Simulation summary

Formula & Space group & Case & Theory & Remark & Result & measured \\
\hline
RuRh$_{3}$Co$_{2}$ & C2/m & ε$_{biax}$ = +1.2% in the (001) plane & SevenNet-l3i5 (machine-learned potential) & - & volume 13.4 Å³ per atom & - \\
TaMnFe4 & P-6m2 & - & PBEsol & - & density 10.49 g/cm³; mean distance to the nearest neighbour 2.448 Å; lattice constant a 4.682 Å; lattice constant c 7.656 Å; mean distance from the Ta site to its 16 nearest neighbours 2.779 Å & - \\
TiGaSb & Fdd2 & ε$_{biax}$ = +0.8% in the (010) plane & MACE-MPA-0 (machine-learned potential) & - & volume 18.3 Å³ per atom & - \\
InGaSe$_{2}$ & P$\bar{6}$m2 & - & PBE+D3(BJ) & - & volume 26.9 Å³ per atom & - \\
BaSrZr$_{2}$O$_{6}$ & P4/mmm & ε$_{biax}$ = +3.6% in the (001) plane & PBEsol & - & volume 15.2 Å³ per atom & - \\
Fe$_{5}$Co$_{2}$MnNi$_{2}$ & P4/mmm & - & PET-OMat-S (machine-learned potential) & - & elastic constant C11 139.9 GPa; elastic constant C12 146.4 GPa; elastic constant C13 122.8 GPa; elastic constant C33 179.2 GPa; elastic constant C44 102.3 GPa & - \\
Ga$_{2}$AlP$_{3}$ & P6$_{3}$mc & - & PET-OMat-S (machine-learned potential) & - & formation energy -0.49 eV per atom & - \\
RbKTiCl$_{6}$ & F$\bar{4}$3m & under uniaxial strain of +1% in the [001] direction & HSE06 & - & calculated band gap 3.43 eV & - \\
Al$_{2}$PAs & R3m & (0001) plane strained biaxially by +3.6%, remaining dimensions unchanged & PBEsol & - & lowest optical phonon at the zone centre (negative if imaginary) 91.39 cm⁻¹; mean electronic relative permittivity 9.258 & - \\
SnGe$_{4}$SiN$_{8}$ & C2/m & ε$_{biax}$ = -1.2% in the (010) plane & PBE & - & lattice constant a 10.12 Å; lattice constant b 5.932 Å; lattice constant c 5.882 Å; density 6.309 g/cm³; mean distance to the nearest neighbour 1.937 Å; shortest distance from Sn to its first shell of neighbours 2.090 Å & - \\
InGaN2 & Cm & +3% uniaxial strain along [100] & PBE & doubtful: the gap is so narrow that the bands may be inverted & electron effective mass 0.04 electron masses & - \\
bismuth selenide chloride (BiSeCl) & Pnma & - & PBE+D3(BJ) & - & lattice constant a 7.074 Å; lattice constant b 4.006 Å; lattice constant c 11.61 Å; density 6.531 g/cm³; mean distance to the nearest neighbour 2.837 Å; shortest distance from Cl to its first shell of neighbours 2.945 Å & - \\
Ge$_{2}$In$_{2}$O$_{5}$ & P$\bar{3}$m1 & constrained to the Ge$_{2}$Ga$_{2}$O$_{5}$ lattice & r2SCAN+rVV10 & - & calculated band gap 0.86 eV & - \\
indium metaphosphate (InP$_{3}$O$_{9}$) & Cc & ε$_{biax}$ = -1.5% in the (001) plane & r2SCAN & - & longest distance from O to its first shell of neighbours 1.593 Å; strain normal to the (001) plane 1.078 % & - \\
C14 Laves phase TiFe$_{2}$ & P6$_{3}$/mmc & ε$_{biax}$ = -0.8% in the (0001) plane & EAM (force field) & - & volume 13.1 Å³ per atom & unstrained TiFe2 (P63/mmc): volume 13.00 Å³/atom (diffraction) \\
PtSSe & P3m1 & - & PBE+D3(BJ) & - & volume 18.4 Å³ per atom & - \\